Calculated properties

hexagonal rhenium diboride
functional: r2SCAN meta-GGA
effective isotropic shear modulus μ: 291 GPa
isotropic modulus of elasticity E: 686 GPa
Poisson's ratio (polycrystalline average): 0.177
c11: 674 GPa
c12: 159 GPa
c13: 126 GPa
observed: shear modulus = 276 GPa (polycrystal, 300 K, resonant ultrasound spectroscopy), Young's modulus = 712 GPa (polycrystal, nanoindentation), Poisson's ratio = 0.21 (hexagonal ReB2 type, 295 K, resonant ultrasound spectroscopy), C11 = 674 GPa (hexagonal ReB2 type, 295 K, resonant ultrasound spectroscopy), C12 = 192 GPa (hexagonal ReB2 type, 295 K, resonant ultrasound spectroscopy), C13 = 185 GPa (295 K, resonant ultrasound spectroscopy)

CsCl-type ScPd
functional: optB88-vdW
atomic volume: 17.9 Å^3/atom
observed: volume = 17.69 Å³/atom (diffraction)

B1 barium sulfide
functional: HSE06 hybrid DFT
remark: of the electrons alone, at long wavelengths
refractive index: 2.07
double refraction: 0.000
observed: refractive index = 2.155 (at 589 nm, 298 K)

tetragonal holmium phosphate (I41/amd)
functional: BLYP
remark: without LO-TO splitting
highest phonon wavenumber at q = 0 (without LO–TO splitting): 990 cm⁻¹
observed: highest zone-centre phonon = 1055 cm⁻¹ (295 K, micro-Raman)

orthorhombic indium(I) bromide (Cmcm)
functional: PBE0
remark: of the electrons alone, at long wavelengths
refractive index: 2.45
double refraction: 0.181

rutile-type chromium dioxide
functional: r2SCAN+D3
atomic volume: 9.3 Å^3/atom
observed: volume = 9.50 Å³/atom (diffraction)

tetragonal Fe2Ge3 (P-4c2)
functional: r2SCAN+D3
Fe spin moment: 1.77 Bohr magnetons

Na2IrO3 (C2/m)
functional: B3LYP
remark: the highest of several in any direction
long-wavelength LO phonon frequency ω_LO: 594 cm⁻¹

monoclinic CaSi2O5
functional: r2SCAN, Reuss's bound, as under hydrostatic pressure
bulk elastic modulus: 175 GPa
observed: bulk modulus = 178.2 GPa (titanite structure, A2/a, isothermal, high-pressure phase, K' fixed at 4, high-pressure X-ray diffraction)

beta-gallium(III) selenide (Cc)
functional: revPBE+D3
a-axis lattice constant: 6.642 Å
unit-cell edge length b: 11.548 Å
lattice constant c: 6.626 Å
angle β between lattice vectors a and c: 108.99 °
observed: a = 6.66 Å (diffraction structure determination, on the paper's own axes)

szomolnokite (FeSO4·H2O) (C2/c)
functional: vdW-DF2
a-axis lattice constant: 7.213 Å
unit-cell edge length b: 7.704 Å
lattice constant c: 7.791 Å
angle β between lattice vectors a and c: 115.99 °
observed: a = 7.086, b = 7.55 Å (295 K, synchrotron powder X-ray diffraction, on the paper's own axes)

orthorhombic CaBi2 (Cmcm)
functional: SCAN
E_f: -0.60 eV per atom

rutile-type osmium dioxide
functional: BLYP
total magnetic moment per atom: 0.00 Bohr magnetons per atom

tetragonal CeCu2Si2 (I4/mmm)
functional: optB86b-vdW
bulk elastic modulus: 119 GPa
observed: bulk modulus = 125 GPa

Mn15Si26 (I-42d)
functional: revPBE
E_f: -0.39 eV per atom

rock-salt rubidium fluoride
functional: r2SCAN meta-GGA
bulk elastic modulus: 30 GPa
observed: bulk modulus = 26.2 GPa (rocksalt, 293 K)